Calculated properties

rhombohedral FeF3 [#167], biaxially strained by -1.5% in the (0001) plane; DFT-PBE; lattice constant a 5.338 angstrom; unit-cell edge length c 13.54 angstrom; crystal density 3.364 g/cm3; ⟨d_NN⟩ 1.946 angstrom; minimum first-shell distance around Fe 1.946 angstrom; maximum first-shell bond length around iron 1.946 angstrom [observed: unstrained FeF3 (D0_12, R-3c): density 3.52 g/cm³; unstrained FeF3 (R-3c): a = 5.23 Å]
Rb2CaSnBr6 [#123], lattice fixed to that of Rb2PbSnBr6; DFT-PBE; theoretical band gap 1.50 eV
NiAg [#166]; MS2 (remark: doubtful: it includes the strain energy of another functional's geometry); ΔE_f 0.27 eV atom⁻¹
hcp Ir, biaxially strained by +1% in the (0001) plane; MEAM (force field); wavenumber of the lowest-lying optical phonon at the Brillouin zone centre (negative if imaginary) 145.2 cm⁻¹
W3Ti4MoSi8 [Pm]; DFT (r2SCAN); mean density of states in a window of roughly ±0.4 eV centred on E_F 0.583 states/eV per atom
Mo2SeTe3 [#11]; DFT (LDA); mean density of states in a window of roughly ±0.4 eV centred on E_F 0.365 states/eV per atom
InGa2Sb3 [#44], biaxially strained by -2% in the (001) plane; DFT-PBEsol; strain-induced change in total energy 6.100 meV per atom; average of the two in-plane principal stresses (tension taken as positive) -1.596 GPa
MoCr2Si6 [#21], biaxially strained by +1% in the (001) plane; DFT-PBE (remark: doubtful: the gap is so narrow that the bands may be inverted); effective mass of electrons 0.84 mₑ
Sc2GaAlN4 [P3m1]; DFT-PBE (remark: doubtful); hole conductivity effective mass (directional harmonic mean) 0.814 mₑ
CuGaS2 [R-3m]; SevenNet-l3i5 (machine-learned potential) (remark: without LO-TO splitting); highest phonon wavenumber at q = 0 (without LO–TO splitting) 220 cm⁻¹ [observed: CuGaS2 (chalcopyrite, I-42d): highest zone-centre phonon 372 cm⁻¹ (Raman spectroscopy)]
Mo3NbC3Si [#71]; DFT-PBE; mean density of states in a window of roughly ±0.2 eV centred on E_F 0.723 states/eV per atom
β-Si3N4 [P63/m], +0.5% biaxial strain in the (10-10) plane; GFN1-xTB (tight binding); effective mass of electrons 1.27 mₑ [observed: Si3N4 (amorphous): electron mass 0.5 m_e (film, approximate value)]
RbAu [Pm-3m]; HSE06@PBE; theoretical E_g^dir 2.015 eV
Zr4Mo5Fe3 [#12], +2% [010] uniaxial strain, lateral dimensions fixed; DFT-PBE; magnetic moment 0.35 μB per atom
Na3SbSeS3 [#160], biaxially strained by -0.75% in the (0001) plane; DFT (LDA) (remark: doubtful); effective mass of electrons 0.72 mₑ
CaH4ZnO4, sheet, +1% biaxial strain in its plane; rev-vdW-DF2; valence band maximum below the vacuum level 4.42 eV